monoclinic AlIn2Ga3P6 in Cm was studied in revPBE+D3(BJ), where its mean atomic volume equals 21.6 A^3/atom.

pyrite-type ZnSe2 in Pa-3 was studied in PET-OMat-S (machine-learned potential), where its mean atomic volume equals 21.6 A^3/atom.

rhombohedral Ti4PdPt3SnSi3 in R3m was studied in PET-OMAD-S (machine-learned potential), where its mean atomic volume equals 17.2 A^3/atom.

orthorhombic TaMo in Cmmm was studied in PBEsol, where its mean atomic volume equals 16.4 A^3/atom.

Within MACE-MPA-0+D3(BJ) (machine-learned potential), orthorhombic ordered Ba0.5Sr0.5ZrO3 in Cmcm is found to have a mean atomic volume of 14.7 A^3/atom.

hexagonal SrAu5 in P6/mmm was studied in PBEsol, where its mean atomic volume equals 21.1 A^3/atom. When SrAu5 (P6/mmm) is measured, the volume is 21.10 Å³/atom (diffraction).

tetragonal InVO4 in I4_1/a was studied in PBEsol, where its mean atomic volume equals 10.9 A^3/atom. Experiment gives InVO4 (Cmcm) a volume of 13.53 Å³/atom (diffraction).

Within PET-OMAD-S (machine-learned potential), monoclinic Li2VO2F in C2/m is found to have a mean atomic volume of 8.2 A^3/atom.

monoclinic ordered Si0.5Sn0.375Ge0.125 in Pm was studied in PBEsol, where its mean atomic volume equals 25.5 A^3/atom.

gamma-GaSe was studied in PBE+D3(BJ), where its mean atomic volume equals 24.4 A^3/atom. In the lab, GaSe (P63/mmc) shows a volume of 24.13 Å³/atom (diffraction).

Within PET-OMat-S (machine-learned potential), tetragonal K2PtH4 in I4/mmm is found to have a mean atomic volume of 18.7 A^3/atom.

ZnSiO3 in C2/m was studied in PBEsol, where its mean atomic volume equals 9.5 A^3/atom. As measured, ZnSiO3 (C2/c) has a volume of 11.05 Å³/atom (diffraction).

theta-Al2Cu in I4/mcm was studied in PBE, where its mean atomic volume equals 14.9 A^3/atom. In experiments on it, the volume is 14.96 Å³/atom (diffraction).

orthorhombic ordered Sn0.5Ge0.5F2 in C222_1 was studied in r2SCAN+rVV10, where its mean atomic volume equals 16.4 A^3/atom.

cubic ordered Si0.875Ge0.125 in P-43m was studied in Tersoff (force field), where its mean atomic volume equals 20.3 A^3/atom.

monoclinic TaSnS4 in P2/m was studied in PBE+D3(BJ), where its mean atomic volume equals 21.3 A^3/atom.

YCu in Pm-3m was studied in PBEsol, where its mean atomic volume equals 20.1 A^3/atom.

orthorhombic ordered Ba2MgInSi1.5Ge0.5 in Fmm2 was studied in PET-MAD-S 1.6 (machine-learned potential), where its mean atomic volume equals 30.8 A^3/atom.

Within r2SCAN, Hf2CN in R-3m is found to have a mean atomic volume of 12.0 A^3/atom.

Within PBEsol, hexagonal diamond Si is found to have a mean atomic volume of 20.1 A^3/atom. In the lab, Si (Fd-3m) shows a volume of 20.02 Å³/atom (diffraction).

orthorhombic Rh2Sn in Pnma was studied in PET-OMAD-S (machine-learned potential), where its mean atomic volume equals 15.4 A^3/atom. Measurements on Rh2Sn (Pnma) find a volume of 15.94 Å³/atom (diffraction).

Within PBE, zinc-blende InAs in F-43m is found to have a mean atomic volume of 29.7 A^3/atom. Experiment gives it a volume of 27.79 Å³/atom (diffraction).

tetragonal NiCoAl4 in I422 was studied in PBE, where its mean atomic volume equals 14.1 A^3/atom.

Within SevenNet-0 (machine-learned potential), orthorhombic TaW in Cmmm is found to have a mean atomic volume of 17.1 A^3/atom.